[PBEsol] tetragonal PaBr4 (protactinium tetrabromide) in I41/amd: theoretical maximum gap around the Fermi energy = 1.911 eV, theoretical energy separation between the highest filled and lowest empty states = 0.000 eV
[PET-MAD-S 1.6 (machine-learned potential)] (10-10) trigonal Rb2LiRhCl6 surface in P-3m1, slab thickness = 17.9 Å: surface formation energy = 0.15 J m⁻²
[PBEsol] WMo5 in P2/m, (100) surface, 8.1 Å film: surface formation energy = 3.45 J m⁻²
[PBE] NbCrN in P4/nmm, (100) surface, 6.0 Å film (remark: doubtful): surface formation energy = 3.01 J m⁻²
[r²SCAN] CdCl2, Sb substituting for Cd in a sheet, 8.33% Sb: valence band maximum below the vacuum level = 4.88 eV
[LDA] Sc4AlInN6 in C2/m, (010) surface, 9.4 Å film: theoretical energy gap = 1.02 eV
[RPBE] rhombohedral Nb3CP2 in R32 (remark: doubtful): DOS near E_F (about ±0.4 eV) = 0.606 states/eV per atom
[PBE] tetragonal CaFe2PAs in I4mm, point defect V_Fe^0, 25-atom supercell, referenced to the pure elements: E_f = 0.82 eV
[PBE] (110) orthorhombic ordered NiSi0.5Ge0.5 surface in Pmc21, slab thickness = 8.7 Å: theoretical energy gap = 0.00 eV
[PBEsol] (10-10) hexagonal ScHf5 surface in P-62m, slab thickness = 19.1 Å: surface formation energy = 2.15 J m⁻²
[PBE+D4] (0001) 4H-copper surface, slab thickness = 4.2 Å (remark: doubtful: it includes the strain energy of another functional's geometry): surface formation energy = 1.92 J m⁻²; vs experiment: Cu (fcc, Fm-3m): mean surface energy 1.7 J/m²
[LDA] TiMoS3Se in P3m1, neutral Ti vacancy, 24-atom cell, from the pure elements (remark: doubtful: it includes the strain energy of another functional's geometry): E_f = 5.15 eV
[SevenNet-l3i5 (machine-learned potential)] rhombohedral ordered Ga0.5Al1.5O3 in R3, point defect V_Al^0 (site 3 of 3), 40-atom supercell, referenced to the pure elements: E_f = 11.41 eV
[PBE] zinc-blende indium antimonide: atomic volume = 36.5 A^3/atom; vs experiment: volume 34.12 Å³/atom (diffraction)
[PBE+D3(BJ)] rhombohedral GaS (gallium(II) sulfide) in R-3m, isolated sheet, 2-layer slab: cleavage energy = 0.29 J m⁻²
[SevenNet-0 (machine-learned potential)] rhombohedral GeSi3C3Sn in R3m: VRH shear modulus G = 57.13 GPa, Young's modulus E in the Hill approximation = 149.6 GPa, C11 = 216.5 GPa, C12 = 88.26 GPa, C13 = 82.68 GPa, C33 = 236.7 GPa
[WC] Y2ScAlO6 in P-6m2, (11-20) surface, 7.0 Å film: valence band maximum below the vacuum level = 5.00 eV
[non-SCC DFTB+LJ (tight binding)] hexagonal BN (boron nitride) in P-6m2 (remark: doubtful): m_e* = 0.82 m_0
[PBE] (110) C1b NiMnSb surface, slab thickness = 10.4 Å: DOS near E_F (about ±0.2 eV) = 0.366 states/eV per atom, spin polarisation near the Fermi level = 66.85 %, maximum site-projected spin moment = 3.835 μ_B
[PET-OMat-S (machine-learned potential)] rhombohedral ordered In0.4Al0.6As in R3m: bulk modulus = 58 GPa
[PBE] hexagonal TiSiO4 (titanium orthosilicate) in P-6m2, point defect V_O^0 (next to 2 Si), simulation box of 36 atoms: mean outward relaxation of the nearest neighbours around the defect = -0.362 Å, largest displacement magnitude among host-lattice atoms = 0.362 Å
[r²SCAN] monoclinic Sn3S2Se4 in C2/m, isolated sheet, 2-layer slab: valence band maximum below the vacuum level = 6.39 eV
[r²SCAN] LiCrRu2 in Fm-3m, (110) surface, 8.2 Å film (remark: doubtful): work function Φ = 3.76 eV
[PBE] Cd3ZnSe4 in P3m1, neutral Cd-on-Se antisite (site 4 of 4), 32-atom cell: mean outward relaxation of the nearest neighbours around the defect = 0.153 Å, largest displacement magnitude among host-lattice atoms = 0.518 Å
[PBE+D3] BeO in P42/mnm, N substituting for O, 12.5% N: M_tot per cell = 1 μ_B, maximum site-projected spin moment = 0.661 μ_B
[LDA] B3AlP2As2 in Cm, (010) surface, 8.5 Å film: theoretical energy gap = 0.42 eV
[TPSS] hexagonal HfNb5N6 in P-6m2: DOS near E_F (about ±0.4 eV) = 0.231 states/eV per atom
[rev-vdW-DF2] monoclinic ordered GeS0.5Se0.25Te0.25 in Pm: atomic volume = 23.4 A^3/atom
[LDA] (11-20) trigonal ordered Cd0.25Zn0.75O surface in P3m1, slab thickness = 4.9 Å: theoretical direct band gap = 1.309 eV; vs experiment: Cd0.25Zn0.75O (alloy, P63mc): band gap 2.46 eV (film, near-band-edge luminescence)
[MACE-MPA-0 (machine-learned potential)] cubic Na3SbO3 in I-43m, point defect V_Na^0, 28-atom supercell, referenced to the pure elements: E_f = 2.29 eV
[TPSS] (11-20) rhombohedral ordered In0.6Ga0.2Al0.2As surface in R3m, slab thickness = 8.4 Å: theoretical energy gap = 1.16 eV
[PBEsol] (100) monoclinic Ag2CuSn surface in P21/m, slab thickness = 4.9 Å: work function Φ = 4.54 eV